First-principles data

Experiment gives Cu3SbS4 (I-42m) a formation enthalpy of -248 kJ/mol (powder, 298 K, EMF). With DFT (PBEsol), we obtain for Cu$_{3}$SbS$_{4}$ (Amm2, orthorhombic) (Imm2 atomic arrangement) (remark: doubtful: a label or description may not fit the structure that was computed) a heat of formation of -0.23 eV/atom.
Calculations on Mn$_{6}$LuSe$_{8}$ (Fm$\bar{3}$m, cubic) (ε_[111] = +2%, uniaxial) with DFT (PBEsol) (remark: not the ground state) yield a density of states within about 0.4 eV of the Fermi energy of 0.893 states/eV per atom, a spin polarization ratio near the Fermi energy of -63.71 %, a maximum site-projected spin moment of 3.928 μ_B, a strain energy per atom of 0.701 meV per atom and a longitudinal stress in uniaxial tension (+) or compression (−) of 0.457 GPa.
Calculations on Ni$_{4}$PdPtRu$_{2}$ (Pmm2, orthorhombic) (-2% isotropic strain within the (010) plane) with r2SCAN meta-GGA yield a maximum first-shell Ni–neighbour separation r$_{max}$ of 2.703 Å and an ε$_{zz}$ (z normal to the (010) plane) of 2.425 %.
With r2SCAN meta-GGA, we obtain for Sc$_{2}$C (discandium carbide) (P$\bar{3}$m1, trigonal) (at 8 GPa) a ΔV/V$_{0}$ of -8.228 %.
Calculations on TiBaAs$_{2}$ (P6$_{3}$/mmc, hexagonal) with SevenNet-l3i5 (machine-learned potential) yield an elastic stiffness constant C$_{44}$ of 32.87 GPa, a ν$_{VRH}$ of 0.330, an isotropic aggregate V$_{P}$ of 4.178 km/s, a transverse wave speed c$_{T}$ in a polycrystalline solid of 2.106 km/s and a Debye temperature Θ$_{D}$ from the average sound velocity of 237.3 K.
With r2SCAN meta-GGA, we obtain for Pb$_{3}$In$_{8}$ (C2/m, monoclinic) a volume per atom of 27.8 Å^3/atom.
With r2SCAN meta-GGA, we obtain for Ni$_{2}$Co$_{3}$AgTa$_{2}$ (Cmmm, orthorhombic) a compression modulus of 227 GPa.
Calculations on Ba4Pt (Pm-3m) with MS-B86bl yield a theoretical band gap E$_{g}$ of 0.00 eV.
Calculations on Al$_{2}$Rh$_{4}$MnCr (P4/mmm, tetragonal) with r2SCAN meta-GGA yield a lowest optical-branch frequency at the BZ center (negative for an imaginary mode) of 137.2 cm⁻¹.
With DFT (PBEsol), we obtain for Fe$_{6}$MoTi$_{5}$ (Immm, orthorhombic) (+3.6% strain along the [100] axis, no transverse cell relaxation) an average nearest-neighbor distance of 2.520 Å, a smallest first-neighbour distance of iron of 2.516 Å and a maximum first-shell Fe–neighbour separation r$_{max}$ of 2.597 Å.
With SevenNet-l3i5 (machine-learned potential), we obtain for Ag$_{5}$Co$_{6}$Ir (Cmmm, orthorhombic) a volume per atom of 14.2 Å^3/atom.
Calculations on LiRuNiGa (F-43m) with TM yield a heat of formation of -0.16 eV/atom.
With HSE06 hybrid DFT, we obtain for SnScN$_{2}$ (P4/mmm, tetragonal) a density of states within about 0.2 eV of the Fermi energy of 0.222 states/eV per atom and a mean magnitude of the group velocity on the Fermi surface of 9.410 10⁵ m/s.
With HSEsol, we obtain for ordered In$_{0.25}$Ga$_{0.5}$Al$_{0.25}$Sb (P$\bar{4}$2m, tetragonal) a volume per atom of 29.6 Å^3/atom.
Calculations on CuIr$_{6}$Fe (P4/mmm, tetragonal) with DFT (PBEsol) yield an elastic stiffness constant C$_{11}$ of 396.6 GPa, an elastic stiffness constant C$_{12}$ of 138.4 GPa, an elastic stiffness constant C$_{13}$ of 147.9 GPa, an elastic stiffness constant C$_{33}$ of 402.0 GPa, an elastic stiffness constant C$_{44}$ of 190.1 GPa and a ν$_{VRH}$ of 0.212.
Calculations on anti-ThCr2Si2-type BiGd$_{2}$O$_{2}$ with HSE12s yield a theoretical band gap E$_{g}$ of 0.00 eV.